Computed values

compound	symmetry	case	measured	theory	remark	average volume per atom [Å³/atom]
Ba3Al2Sn2	Immm	-	volume 35.41 Å³/atom (diffraction)	PET-OMat-S (machine-learned potential)	-	36.4
rhombohedral germanium(II) telluride	-	under 4 GPa	GeTe (Fm-3m) at ambient pressure: volume 27.27 Å³/atom (diffraction)	SevenNet-l3i5 (machine-learned potential)	-	25.4
ordered GaSb0.8As0.2	I-4m2	-	-	rSCAN	-	27.7
Zr4InAlN2	P-6m2	+2% biaxial strain parallel to (0001)	-	PET-OMAD-S (machine-learned potential)	-	17.0
AlB3N4	Imm2	-	-	PET-OMat-S+D3(BJ) (machine-learned potential)	-	10.6
PtNi3Ge2Si2	Pm	under uniaxial strain of -3% in the [001] direction	-	PET-OMat-S (machine-learned potential)	-	13.7
wurtzite boron monophosphide	-	-	BP (F-43m): volume 11.77 Å³/atom (diffraction)	DFT (LDA)	-	11.3
ordered Cd0.5Hg0.5Te	P3m1	-	-	PBEsol+D3	-	32.7
ordered Ga0.75Al0.25P	P3m1	under uniaxial strain of -1% in the [0001] direction	-	MACE-MPA-0 (machine-learned potential)	-	20.8
Ge4SSe2Te	Pmmm	-	-	PET-OMat-S (machine-learned potential)	-	23.2
InAlBN3	P3m1	-	-	DFT (LDA)	-	10.3
LaPt3B	P6/mmm	-	-	PW91	-	17.8
ordered Ta0.25Nb0.75P	C2	under uniaxial strain of -1% in the [100] direction	-	PET-OMat-S+D3(BJ) (machine-learned potential)	-	15.5
InCu	Pm-3m	-	-	DFT-PBEsol	-	16.8
HfZr2TiN4	Cmmm	-	-	PET-OMAD-S (machine-learned potential)	-	11.1
1T-titanium(IV) selenide	-	under 4.5 GPa	TiSe2 (P-3m1) at ambient pressure: volume 21.60 Å³/atom (diffraction)	r²SCAN+rVV10	-	20.1
TiTaO4	P-42_1m	-0.75% biaxial strain parallel to (001)	-	DFT-PBEsol	-	11.1
Tl5RbCl5Br	Pmmm	-0.8% biaxial strain parallel to (001)	-	DFT-PBE	-	35.7
NiTeSe	P3m1	-	-	PW91	-	20.6
Zn3S2Se	Imm2	-1% biaxial strain parallel to (010)	-	revPBE	-	21.5
CuInSe2	C2/m	-	CuInSe2 (I-42d): volume 24.30 Å³/atom (293 K, diffraction)	PET-MAD-S 1.6 (machine-learned potential)	doubtful	20.2
B2 VRu	Pm-3m	-	volume 13.37 Å³/atom (diffraction)	DFT-PBE	-	13.5
ZrMoCN	P3m1	-1.5% uniaxial strain along [0001]	-	DFT (r2SCAN)	-	11.7
ordered Cd0.5Hg0.5S	R3m	-	-	Stillinger-Weber (force field)	-	25.0